4H-GaSe
functional: PBE+D3(BJ)
calculated VBM–CBM gap: 0.83 eV
measured: GaSe (P63mc): band gap = 3.5 eV (film, 1 layer, 77 K, scanning tunnelling spectroscopy)

rhombohedral Ru<sub>4</sub>Ge<sub>3</sub>Si [R3], under biaxial strain of -1% in the (0001) plane
functional: PBE0@PBE
remark: doubtful: the step to a band edge, which was taken from another method's bands, may not hold here
calculated VBM–CBM gap: 0.75 eV

cubic perovskite SrHfO<sub>3</sub>
functional: GW (G0W0@PBE)
calculated VBM–CBM gap: 5.48 eV
measured: band gap = 6.1 eV (cubic perovskite)

B1 CaTe
functional: PBEsol0
calculated VBM–CBM gap: 3.05 eV
measured: optical gap = 4.1 eV

monoclinic ZrGeSi<sub>2</sub>O<sub>8</sub> [C2/m], under biaxial strain of +0.8% in the (001) plane
functional: PBE
calculated VBM–CBM gap: 2.99 eV

tetragonal PbZrO<sub>3</sub> [P4mm], under biaxial strain of +1.5% in the (100) plane
functional: r2SCAN
calculated VBM–CBM gap: 2.55 eV

GaInO3 [P63/mmc]
functional: GW (G0W0@PBE)
calculated VBM–CBM gap: 2.52 eV
measured: GaInO3 (β-Ga2O3 type, C2/m): band gap = 3.3 eV (approximate)

monoclinic CoNi<sub>3</sub>Si<sub>4</sub> [Pm]
functional: vdW-DF-cx
calculated VBM–CBM gap: 0.00 eV